Computed values

4H-carborundum [P63mc] (-1% biaxial strain in the (10-10) plane) was studied in PBEsol, where its lattice constant c equals 9.993 Å, its density equals 3.257 g/cm³, its mean distance to the nearest neighbour equals 1.877 Å, its shortest distance from Si to its first shell of neighbours equals 1.876 Å, its longest distance from Si to its first shell of neighbours equals 1.885 Å and its strain normal to the (10-10) plane equals 0.367 %. In experiments on unstrained SiC (4H, P63mc), a = 3.09, c = 10.08 Å (300 K) and the density is 3.21 g/cm³.

Within PBE+D3(BJ), trigonal tellurium (-1% uniaxial strain along [1-100]) is found to have a volume of 32 Å³ per atom. In the lab, unstrained Te (P3121) shows a volume of 33.94 Å³/atom (diffraction).

SnZnCSe [I212121] (-1.5% uniaxial strain along [010]) was studied in r2SCAN+D3(BJ), where its calculated smallest direct gap equals 0.432 eV.

ordered Zr0.5Ti0.5N [P4/mmm] (at 1.5 GPa) was studied in r2SCAN (remark: without LO-TO splitting), where its highest zone-center phonon equals 571 cm⁻¹.

Within PBEsol, sphalerite (zinc(II) sulfide) (+2.4% biaxial strain in the (001) plane, other dimensions held) is found to have a hole mass (harmonic mean over directions) of 0.346 m_e, an energy relative to the unstrained cell of 10.56 meV/atom and a mean in-plane stress, positive in tension of 3.733 GPa. In experiments on unstrained ZnS (zincblende, F-43m), the hole mass is 0.59 m_e (300 K).

Within PBE, Mn4NbTi [P-3m1] is found to have a formation energy of -0.2 eV per atom.

Within PBEsol, Pd3Pt2Co3 [P4mm] (on the lattice of Co3Pt2Ni3) is found to have a magnetic moment of 0.7 μB per atom.

Within PBE, InAg2 [Pmm2] (+2.4% biaxial strain in the (100) plane) is found to have a volume of 21 Å³ per atom.

MoSnS4 [Cm] (-1.5% biaxial strain in the (100) plane) was studied in PBE+D3(BJ), where its calculated band gap equals 0.0 eV.

ordered YGa0.5Al0.5P2 [Cm] was studied in PET-OMat-S (machine-learned potential), where its formation energy equals -0.7 eV per atom.

ordered PdNiGe0.75Si1.25 [Pm] was studied in r2SCAN, where its calculated band gap equals 0.0 eV.

Ga3B3N5As [P3m1] was studied in r2SCAN+rVV10, where its density of states within about 0.4 eV of the Fermi level equals 0.109 states/eV per atom.

Within PET-MAD-S 1.6 (machine-learned potential), ordered Cd0.5Zn0.5O [P-4m2] (+0.75% uniaxial strain along [100]) is found to have a lowest optical phonon at the zone centre (negative if imaginary) of 102.7 cm⁻¹.

Within r2SCAN, Pd2As [Cmc21] (+1.5% biaxial strain in the (001) plane) is found to have a lattice constant a of 3.457 Å, a lattice constant b of 17.14 Å, a lattice constant c of 6.471 Å, a density of 9.974 g/cm³, a mean distance to the nearest neighbour of 2.486 Å and a shortest distance from As to its first shell of neighbours of 2.459 Å. As measured, Pd2As (Cmc21) has a = 3.245, b = 16.844, c = 6.576 Å (diffraction, on the paper's own axes). As measured, unstrained Pd2As (palladoarsenide, monoclinic, P2/m) has a density of 10.13 g/cm³.

Cu2Ir [P-3m1] (-4.5% biaxial strain in the (0001) plane) was studied in PBE (remark: without LO-TO splitting), where its highest zone-center phonon equals 234 cm⁻¹.

Within PET-OMAD-S (machine-learned potential), ordered Mg0.5Cd0.25Zn0.25Te [Cm] is found to have a shear modulus (Hill average) of 13.66 GPa, a Young's modulus (Hill average) of 36.63 GPa, a highest zone-centre vibration of the computed cell of 270.1 cm⁻¹ and an energy relative to the Pm order with 46% unlike pairs of -0.066 meV/atom.

Within HSE06@PBE, a two-dimensional (2D) nanosheet of ordered Hf0.8Zr0.2S2 is found to have an ionization energy of 6.8 eV.

SnCdO2 [P21/m] was studied in mBJ, where its electron effective mass equals 0.50 electron masses.

Within PBEsol, lead titanium oxide [Amm2] is found to have a density of 8.152 g/cm³, a mean distance to the nearest neighbour of 1.988 Å, a lattice constant a of 3.892 Å, a lattice constant b of 5.586 Å, a lattice constant c of 5.680 Å and a mean distance from the Pb site to its 12 nearest neighbours of 2.811 Å. As measured, PbTiO3 (macedonite, tetragonal perovskite, P4mm) has a density of 7.82 g/cm³.

AlSc2YN4 [R3m] was studied in PET-OMAD-S (machine-learned potential), where its lowest optical phonon at the zone centre (negative if imaginary) equals 118.4 cm⁻¹.

Within PBE, VTi3O8 [Immm] (-0.5% uniaxial strain along [010]) (remark: doubtful) is found to have a density of states within about 0.4 eV of the Fermi level of 0.279 states/eV per atom and a spin polarisation near the Fermi level of 90.28 %.

Within LDA, NiPdCoMn [Pmm2] (+1% biaxial strain in the (010) plane) is found to have a density of states within about 0.2 eV of the Fermi level of 1.150 states/eV per atom, a mean Fermi velocity of 2.066 10⁵ m/s, a spin polarisation near the Fermi level of -22.96 % and a largest spin moment on one atom of 3.060 μB.

silver tetrathiophosphate [Pmn21] was studied in PBEsol, where its hole mass (harmonic mean over directions) equals 0.760 m_e.

Within HSE06, ordered Hf0.5Zr0.5SSe [Cm] (+2.25% uniaxial strain along [001]) is found to have a calculated smallest direct gap of 1.177 eV.

Within PBEsol, CoFeMn2 [Pmm2] (remark: doubtful) is found to have a formation energy of -0.1 eV per atom.

ordered Mg0.75Zn0.25O [R3m] was studied in PBE, where its volume equals 10 Å³ per atom.

Within WC, Co2InSb [P21] (at 4 GPa) (remark: doubtful) is found to have a density of states within about 0.2 eV of the Fermi level of 0.495 states/eV per atom.

ThNi2 [Fd-3m] was studied in SevenNet-0 (machine-learned potential), where its lowest optical phonon at the zone centre (negative if imaginary) equals 72.84 cm⁻¹.

Within r2SCAN, Zn5S2Se2Te [I-4m2] is found to have a density of 4.998 g/cm³, a mean distance to the nearest neighbour of 2.425 Å, a lattice constant a of 4.008 Å, a lattice constant c of 27.99 Å and a mean distance from the Zn site to its 4 nearest neighbours of 2.447 Å.

InCuAu2Sb [P3m1] was studied in PET-OMAD-S (machine-learned potential), where its volume equals 20 Å³ per atom.

NbZrN2 [P-6m2] (+0.5% biaxial strain in the (0001) plane) was studied in WC+SOC, where its density of states within about 0.2 eV of the Fermi level equals 0.397 states/eV per atom and its mean Fermi velocity equals 4.211 10⁵ m/s.

FeCoPt [I4mm] (on the lattice of FeCoNi) was studied in LDA, where its magnetic moment equals 1.0 μB per atom.